Simulation summary

zinc vanadium oxide (Zn2V3O8) (space group P6_3mc) / HSE06 / theoretical smallest valence-to-conduction band separation at the same k-point 2.41 eV / density ρ 4.97 g/cm^3 / energy relative to competing phases 67 meV atom⁻¹
HfGeS3 (space group Pnma) / HSE06 / theoretical smallest valence-to-conduction band separation at the same k-point 1.62 eV / theoretical energy gap including spin-orbit interaction 1.60 eV
potassium iron oxide (K13Fe17O32) (space group I-4) / HSE06 / theoretical smallest valence-to-conduction band separation at the same k-point 2.88 eV / density ρ 3.30 g/cm^3 / energy relative to competing phases 31 meV atom⁻¹
Be(SCN)2 (space group P-4m2) / HSE06 / theoretical smallest valence-to-conduction band separation at the same k-point 2.90 eV
RuXeF7 (space group P2_1/c) / HSE06 / theoretical smallest valence-to-conduction band separation at the same k-point 3.51 eV
AlPO4 (space group P-1) / r2SCAN / theoretical smallest valence-to-conduction band separation at the same k-point 6.53 eV
zinc oxide (ZnO) (space group P6_222) / HSE06 / theoretical smallest valence-to-conduction band separation at the same k-point 2.50 eV [experimental value: ZnO (P63mc): band gap 3.4 eV (0 K)]
BaBe(CO3)2 (space group I-42d) / HSE06 / theoretical smallest valence-to-conduction band separation at the same k-point 6.61 eV / density ρ 3.53 g/cm^3 / energy relative to competing phases 28 meV atom⁻¹
iridium tungsten oxide (Ir2WO6) (space group P2/c) / B3LYP / theoretical smallest valence-to-conduction band separation at the same k-point 1.20 eV / density ρ 10.94 g/cm^3 / energy relative to competing phases 68 meV atom⁻¹
barium yttrium iridium oxide (Ba3Y2Ir2O12) (space group Pn-3m) / HSE06 / theoretical smallest valence-to-conduction band separation at the same k-point 1.46 eV
copper tantalum oxide (CuTaO3) (space group R-3c) / HSE06 / theoretical smallest valence-to-conduction band separation at the same k-point 2.16 eV / theoretical energy gap including spin-orbit interaction 2.07 eV [experimental value: band gap 2.23 eV (powder, diffuse reflectance)]
Zn3TeO6 (space group R3) / HSE06 / theoretical smallest valence-to-conduction band separation at the same k-point 3.29 eV
Ge2MoN4 (space group R3m) / r2SCAN / theoretical smallest valence-to-conduction band separation at the same k-point 1.77 eV
aluminum vanadium oxide (Al2VO4) (space group Pbcm) / r2SCAN+U / theoretical smallest valence-to-conduction band separation at the same k-point 0.93 eV
spinel CoRh2O4 / r2SCAN+U / theoretical smallest valence-to-conduction band separation at the same k-point 1.28 eV
lanthanum bismuth oxide (LaBi3O6) (space group Cm) / r2SCAN+rVV10 / theoretical smallest valence-to-conduction band separation at the same k-point 2.95 eV
magnesium beryllium phosphide (MgBe2P2) (space group P-3m1) / HSE06 / theoretical smallest valence-to-conduction band separation at the same k-point 3.51 eV
HB3O5 (space group P21) / HSE06 / theoretical smallest valence-to-conduction band separation at the same k-point 9.97 eV
bismuth niobium oxide (BiNbO4) (space group C2/c) / r2SCAN+rVV10 / theoretical smallest valence-to-conduction band separation at the same k-point 2.97 eV [experimental value: BiNbO4 (P-1): band gap 3.36 eV (powder, diffuse reflectance)]
ordered MoSe0.5S1.5 (space group P3m1) / HSE06 / theoretical smallest valence-to-conduction band separation at the same k-point 1.62 eV / theoretical energy gap including spin-orbit interaction 1.15 eV [experimental value: MoSe0.5S1.5 (alloy, P63/mmc): optical gap 1.79 eV (1 layer, photoluminescence)]
copper magnesium oxide (Cu4MgO3) (space group P-42c) / r2SCAN / theoretical smallest valence-to-conduction band separation at the same k-point 0.65 eV
6H-perovskite Ba3CuRu2O9 (space group Cmcm) / HSE06 / theoretical smallest valence-to-conduction band separation at the same k-point 2.64 eV
Sr2NiN2 (space group I4/mmm) / r2SCAN+rVV10 / theoretical smallest valence-to-conduction band separation at the same k-point 1.33 eV / theoretical energy gap including spin-orbit interaction 1.19 eV
Al3C2N (space group Cm) / r2SCAN / theoretical smallest valence-to-conduction band separation at the same k-point 1.24 eV